Computed values

| Compound | Space group | System | Method | Remark | Result | experiment |
|---|---|---|---|---|---|---|
| YPbPS | P4/mmm, No. 123 | - | DFT (PBEsol) | - | near-Fermi-level density of states (DOS, window half-width ≈ 0.4 eV) 0.106 states/eV per atom | - |
| ordered Ta0.5Nb0.5N | Pmma, No. 51 | neutral vacancy on the nitrogen sublattice (next to 4 Nb and 2 Ta), relative to the pure elements, supercell of 32 atoms | DFT (PBEsol) | - | E_f 3.09 eV | - |
| Cu4TiS4 (001) | I-42m, No. 121 | 21.4 Å thick film | DFT (PBE) | - | E_surf 0.26 J/m2 | - |
| monoclinic hafnium oxide | - | tantalum incorporated on the hafnium sublattice, x_Ta = 25% | DFT (PBE) | - | calculated largest energy gap near the Fermi level 3.253 eV; calculated HOMO-LUMO energy gap ΔEHL 0.000 eV | undoped HfO2 (monoclinic, P21/c): band gap = 5.54 eV (single crystal, optical measurement quoted from earlier work) |
| MgV2O6 | C2/m | (010) surface, 5.2 Å film | r2SCAN meta-GGA | - | IP 8.02 eV | - |
| LuSc7Te | P-6, No. 174 | - | r2SCAN meta-GGA | - | near-Fermi-level density of states (DOS, window half-width ≈ 0.4 eV) 1.018 states/eV per atom; energy relative to the composition-weighted average of Lu8Te and Sc8Te in their P-62m forms 10.15 meV atom⁻¹ | - |
| YSc2In2N5 | Imm2 | (010) surface, 6.9 Å film | r2SCAN meta-GGA | - | E_surf 1.07 J/m2 | - |
| Sc2GaBi3 | P-6m2 | neutral Bi vacancy (6-fold site), 24-atom cell | WC | - | near-Fermi-level density of states (DOS, window half-width ≈ 0.4 eV) 0.629 states/eV per atom | - |
| Mo3CoB3 | Cmcm, No. 63 | - | DFT (PBEsol) | - | near-Fermi-level density of states (DOS, window half-width ≈ 0.4 eV) 0.472 states/eV per atom | - |
| Cd6S3Se2Te | Cm, No. 8 | neutral vacancy on the cadmium sublattice (site 5 of 6), cell size N_atoms = 36 | DFT-LDA | - | average outward breathing displacement of the defect's nearest neighbours -0.099 Å; max. displacement of host atoms 0.241 Å | - |
| WAl12 | Im-3 | (001) surface, 7.5 Å film | DFT (PBEsol) | doubtful: the k-mesh, or the interpolation on it, may be too coarse | near-Fermi-level density of states (DOS, window half-width ≈ 0.2 eV) 0.391 states/eV per atom | - |
| BiSbSeTe2 | C2/m, No. 12 | two-dimensional (2D) nanosheet, number of layers: 2 | PET-MAD-S 1.6+D3(BJ) (machine-learned potential) | - | cleavage energy 0.35 J/m2 | - |
| CoPdNi (110) | I4mm, No. 107 | 9.2 Å thick film | DFT (PBE) | - | near-Fermi-level density of states (DOS, window half-width ≈ 0.2 eV) 1.215 states/eV per atom; electron spin polarization in an energy window around EF -77.55 %; max. atomic spin moment ms 1.988 Bohr magnetons | - |
| BiSb3Se2Te4 | Cm, No. 8 | - | PET-MAD-S 1.6+D3(BJ) (machine-learned potential) | - | isotropic shear modulus μ (Hill approximation) 17.30 GPa; polycrystalline Young's modulus (Hill) 43.08 GPa; Hill-averaged Poisson ratio 0.245 | - |
| TaNb3AsP3 | Cm, No. 8 | neutral phosphorus antisite on the niobium site (site 1 of 3), relative to the pure elements, supercell of 24 atoms | r2SCAN meta-GGA | - | E_f 4.36 eV | - |
| PtPdGeSi | Pmc21 | neutral Pt interstitial, 32-atom cell, from the pure elements | MACE-MPA-0 (machine-learned potential) | - | E_f 1.00 eV | - |
| NbMoCN | P3m1 | neutral Nb vacancy, 36-atom cell, from the pure elements | DFT (PBE) | doubtful: it includes the strain energy of another functional's geometry | E_f 1.74 eV | - |
| VNbC2 | R-3m | neutral V-on-Nb antisite, 28-atom cell | DFT (PBE) | - | average outward breathing displacement of the defect's nearest neighbours -0.046 Å; max. displacement of host atoms 0.065 Å | - |
| hcp aluminum (11-20) | - | 21.5 Å thick film | DFT (PBE) | - | near-Fermi-level density of states (DOS, window half-width ≈ 0.2 eV) 0.457 states/eV per atom | - |
| tungsten diphosphide (100) | C2/m, No. 12 | 3.7 Å thick film | DFT (PBE) | doubtful | near-Fermi-level density of states (DOS, window half-width ≈ 0.2 eV) 0.426 states/eV per atom | - |
| Cd3ZnS4 | P3m1 | P substituting for S (site 1 of 4), under -2.4% of biaxial strain in the (0001) plane (on the ordered crystal's own axes), 6.25% P | revPBE | doubtful: the moment doesn't fit the electron count, so bands are partly filled on this k-mesh | total spin moment per cell 0.774 Bohr magnetons; max. atomic spin moment ms 0.393 Bohr magnetons | - |
| Mo3ReS5Te2Se | Pm, No. 6 | - | rev-vdW-DF2 | - | energy relative to the composition-weighted average of Mo3ReS5Se3 and Mo3ReS5Te3 in their Pm forms -10.95 meV atom⁻¹ | - |
| ZnWO4 | P2/c | N substituting for O (3-fold site), 6.25% N | r2SCAN meta-GGA | - | calculated largest energy gap near the Fermi level 1.363 eV; calculated HOMO-LUMO energy gap ΔEHL 1.363 eV | - |
| Si6SnGe5 | P31m, No. 157 | - | r2SCAN meta-GGA | - | formation enthalpy 0.05 eV/atom | - |
| rock-salt yttrium arsenide | - | neutral vacancy on the yttrium sublattice, 32-site supercell, μ_Y at the Y-rich limit | DFT-LDA | doubtful: it includes the strain energy of another functional's geometry | E_f 6.58 eV | - |
| In3AlN2P2 | Cmm2, No. 35 | mercury incorporated on the indium sublattice (site 2 of 2), x_Hg = 16.7% | DFT (PBE) | - | near-Fermi-level density of states (DOS, window half-width ≈ 0.4 eV) 0.161 states/eV per atom | - |
| ordered Mg0.25Zn0.75O | Pm, No. 6 | neutral vacancy on the oxygen sublattice (site 4 of 4), cell size N_atoms = 32 | DFT (PBEsol) | - | calculated largest energy gap near the Fermi level 2.071 eV; calculated HOMO-LUMO energy gap ΔEHL 2.071 eV | Mg0.25Zn0.75O (alloy, wurtzite, P63mc): band gap = 3.8 eV (film, 300 K, optical absorption) |
| alpha-quartz SiO2 | P3221 | (0001) surface, 5.5 Å film | CHGNet 0.3.0 (machine-learned potential) | - | E_surf 2.16 J/m2 | SiO2 (quartz, P3121): mean surface energy = 0.78 J/m² (powder) |
| Fe3Co3PdPt2Ni3 | Pm, No. 6 | - | DFT (PBEsol) | - | density 11.85 g/cm3; mean NN distance 2.476 Å; length of lattice vector a 6.938 Å; lattice constant b 2.616 Å; lattice constant c 8.586 Å; angle between the a and c axes of the conventional cell 113.8 deg | - |
| Ga2Al2PN3 | Fmm2 | (110) surface, 11.9 Å film | DFT (PBE) | - | calculated band gap Eg 0.92 eV | - |
| MoReS4 | Cm, No. 8 | two-dimensional (2D) nanosheet, number of layers: 2 | PBE+D3(BJ) | - | WF 4.39 eV | - |
| MoReS2Te2 (110) | Imm2, No. 44 | 10.0 Å thick film | DFT (PBE) | - | IP 4.69 eV | - |